Calculated properties

As measured, ZnO (zincite, P63mc) has a density of 5.6 g/cm³. Calculations on ZnO in R3m with HSE06 yield a unit-cell parameter a of 3.248 Å, a c-axis lattice parameter of 31.61 Å, a D_calc of 5.616 g/cc, an average nearest-neighbor distance of 1.983 Å, a shortest bond length from Zn to its first coordination sphere of 1.982 Å and a distance from Zn to its farthest first-shell neighbor of 1.991 Å. When unstrained Sn3 U1 (L12, Pm-3m) is measured, the density is 9.95 g/cm³. Calculations on tetragonal Sn3 U1 in P4/mmm ((110) plane strained biaxially by +4.5%) with PBEsol yield a unit-cell parameter a of 4.612 Å, a c-axis lattice parameter of 4.746 Å, a D_calc of 9.796 g/cc, an average nearest-neighbor distance of 3.150 Å, a shortest bond length from Sn to its first coordination sphere of 3.150 Å and a distance from Sn to its farthest first-shell neighbor of 3.369 Å. In experiments on C2 Si1 Ti3 (P63/mmc) at ambient pressure, a = 3.07, c = 17.67 Å and the density is 4.53 g/cm³ (theoretical (full) density). Calculations on hexagonal C2 Si1 Ti3 in P63/mmc (at 3 gigapascals) with r2SCAN yield a unit-cell parameter a of 3.052 Å, a c-axis lattice parameter of 17.60 Å, a D_calc of 4.579 g/cc, an average nearest-neighbor distance of 2.196 Å, a shortest bond length from Si to its first coordination sphere of 2.679 Å and a distance from Si to its farthest first-shell neighbor of 2.679 Å. In experiments on KMnCl3 (tetragonal perovskite) at ambient pressure, the density is 2.67 g/cm³ (flotation in toluene). Calculations on cubic potassium manganese chloride in Pm-3m (at 4 gigapascals) with HSE06 yield a unit-cell parameter a of 4.884 Å, a D_calc of 2.857 g/cc, an average nearest-neighbor distance of 2.644 Å, a shortest bond length from Cl to its first coordination sphere of 2.442 Å, a distance from Cl to its farthest first-shell neighbor of 2.442 Å and a volume change of -9.034 %. With r2SCAN, we obtain for Pb2SnZnTe4 in P4/mmm (at 6 GPa) a unit-cell parameter a of 4.328 Å, a c-axis lattice parameter of 12.17 Å, a D_calc of 8.077 g/cc, an average nearest-neighbor distance of 2.961 Å, a shortest bond length from Pb to its first coordination sphere of 2.989 Å and a distance from Pb to its farthest first-shell neighbor of 3.095 Å. With HSE06, we obtain for Sc2Ti2O7 in Fd-3m a unit-cell parameter a of 9.788 Å, a D_calc of 4.216 g/cc, an average nearest-neighbor distance of 1.979 Å, a shortest bond length from Sc to its first coordination sphere of 2.119 Å and a distance from Sc to its farthest first-shell neighbor of 2.357 Å. Calculations on tetragonal Ag1 Au1 Ga2 La1 in P4/nmm with r2SCAN (remark: doubtful: the k-mesh, or the interpolation on it, may be too coarse) yield a unit-cell parameter a of 4.467 Å and a c-axis lattice parameter of 10.54 Å. In the lab, unstrained Ba1 Cu2 O2 (I41/amd) shows a = 5.722, c = 10.064 Å (diffraction). Calculations on tetragonal Ba1 Cu2 O2 in I41/amd (ε_[001] = +2%, uniaxial) with HSE06 yield a unit-cell parameter a of 5.700 Å, a c-axis lattice parameter of 10.27 Å, a D_calc of 5.903 g/cc, an average nearest-neighbor distance of 2.012 Å, a shortest bond length from Cu to its first coordination sphere of 1.846 Å and a distance from Cu to its farthest first-shell neighbor of 1.846 Å. Calculations on Ta2WN3 in P3 (-3% biaxial strain in the (0001) plane) with r2SCAN yield a unit-cell parameter a of 5.032 Å, a c-axis lattice parameter of 5.921 Å, a D_calc of 15.03 g/cc, an average nearest-neighbor distance of 2.032 Å, a shortest bond length from N to its first coordination sphere of 1.964 Å and a distance from N to its farthest first-shell neighbor of 2.158 Å. With PBEsol, we obtain for orthorhombic Ag6 Al6 Mo1 Ti2 W1 in Fmmm (ε_[010] = -2.4%, uniaxial) a unit-cell parameter a of 7.991 Å, a b-axis length of 8.014 Å, a c-axis lattice parameter of 15.78 Å, a D_calc of 7.786 g/cc, an average nearest-neighbor distance of 2.754 Å and a shortest bond length from Al to its first coordination sphere of 2.721 Å. In experiments on CaZn (CrB type, Cmcm), the density is 3.23 g/cm³ (X-ray density, X-ray diffraction). With PBEsol, we obtain for CaZn in Pm-3m a unit-cell parameter a of 3.613 Å, a D_calc of 3.714 g/cc and an average nearest-neighbor distance of 3.129 Å. Calculations on monoclinic Pb5 S6 Sn1 in P2/m with r2SCAN yield a unit-cell parameter a of 7.287 Å, a b-axis length of 4.207 Å, a c-axis lattice parameter of 10.30 Å, a D_calc of 7.083 g/cc, an average nearest-neighbor distance of 2.959 Å and a lattice angle β of the conventional cell of 90.01 degrees.